Calculated properties

DFT-r2SCAN run on SrVO3F in P-62c finished: calculated band gap = 3.56 eV
DFT-r2SCAN run on Sc4FeRh3 in Im-3m (remark: the magnetic order is undecided) finished: net moment = 0.00 μB/atom
DFT-r2SCAN run on SrSn2 in P-3m1, (01-11) facet finished: surface energy = 0.50 J/m2
DFT-HSE06 run on CuSiO3 in Pmma finished: largest atomic moment = 0.77 μB, magnetisation = 0.18 T
DFT-r2SCAN run on Nd2ZnIrO6 in P21/c finished: density = 8.69 g/cm³, energy above competing phases = 17 meV/atom
r²SCAN+rVV10 run on BiB2Se6 in P-1 finished: volume = 23.5 Å³/atom
r²SCAN+rVV10 run on NiAlSb in P21/m finished: density = 6.29 g/cm³, energy above competing phases = 29 meV/atom, cohesive energy = 4.23 eV/atom, states at Fermi level = 0.32 per eV per atom
DFT-r2SCAN run on NaYV2O6 in Pmc21 (remark: the magnetic order is undecided) finished: largest atomic moment = 0.78 μB, magnetisation = 0.00 T, size of the spin polarisation at Fermi level = 0.00 %, lead of parallel spins over the best other order = -1 meV per magnetic atom
r²SCAN+rVV10 run on Zr2(CN2)N2 in Immm, ISPIN = 1 finished: calculated band gap = 2.27 eV
DFT-r2SCAN run on Ta2MoC2 in P4/nmm finished: density = 13.19 g/cm³, energy above competing phases = -33 meV/atom, cohesive energy = 7.95 eV/atom, states at Fermi level = 0.23 per eV per atom
DFT-r2SCAN run on Au6AlSi in Pmn21 finished: density = 14.53 g/cm³, energy above competing phases = 47 meV/atom, cohesive energy = 3.69 eV/atom, states at Fermi level = 0.30 per eV per atom
DFT-r2SCAN run on MoRh2Cu in P4/mmm finished: volume = 13.6 Å³/atom
DFT-r2SCAN run on Sc4B3Bi in P-6m2 finished: net moment = 0.00 μB/atom
DFT-r2SCAN run on SrHfAs2 in R-3m finished: volume = 24.6 Å³/atom
r²SCAN+rVV10 run on V2Se3 in R-3c finished: volume = 19.8 Å³/atom
r²SCAN with spin-orbit coupling in second variation run on phi-Mn3Al10 finished: orbital moment of the most magnetic atom in r2SCAN = 0.012 μB
DFT-r2SCAN run on LaNb3Ga2B4 in Pmmm finished: density = 7.36 g/cm³, energy above competing phases = 186 meV/atom, cohesive energy = 6.01 eV/atom, states at Fermi level = 0.34 per eV per atom
DFT-r2SCAN run on InSi in P-3m1 finished: density = 4.98 g/cm³, cohesive energy = 3.53 eV/atom, states at Fermi level = 0.21 per eV per atom
r²SCAN, of the electrons alone, at long wavelengths run on Al5N6 in Imm2 finished: refractive index = 2.151, birefringence = 0.290
DFT-r2SCAN run on Mn2Cu3Ga in R-3m, (10-11) facet finished: surface energy = 1.79 J/m2
DFT-HSE06 run on Rh4CdZn4 in I4mm finished: calculated band gap = 0.00 eV
DFT-PBEsol run on CoNi in Pnma, (210) facet finished: work function = 4.98 eV
DFT-r2SCAN run on titanium(IV) nitride (Ti3N4) in C2/m finished: calculated band gap = 0.81 eV; vs experiment: Ti3N4 (phase not stated): optical gap 0.93 eV
DFT-r2SCAN run on Mo4Ir5Ge in Cmcm finished: density = 15.96 g/cm³, energy above competing phases = 67 meV/atom, cohesive energy = 6.48 eV/atom, states at Fermi level = 0.48 per eV per atom
DFT-r2SCAN run on tricobalt boride (Co3B) in Cmcm, (130) facet finished: work function = 4.97 eV
rev-vdW-DF2 run on PtWSe4 in P312 finished: calculated band gap = 0.00 eV
DFT-r2SCAN run on Cr5B in Pmmn finished: density = 6.63 g/cm³, energy above competing phases = 21 meV/atom, cohesive energy = 4.06 eV/atom, states at Fermi level = 0.29 per eV per atom
r²SCAN+U run on CaLaNiFeO6 in Pc finished: volume = 11.1 Å³/atom
DFT-r2SCAN run on zinc aluminum selenide (ZnAl2Se4) in I41/a finished: volume = 28.6 Å³/atom; vs experiment: ZnAl2Se4 (I-4): volume 23.58 Å³/atom (diffraction)
r²SCAN+rVV10 run on AgAsS in Pnma finished: bulk modulus = 57 GPa
DFT-HSE06 run on Ba4Sr2Sn3Tc3O18 in P-1 finished: volume = 13.8 Å³/atom
DFT-r2SCAN run on K2TlBi2F10 in P4/m finished: net moment = 0.00 μB/atom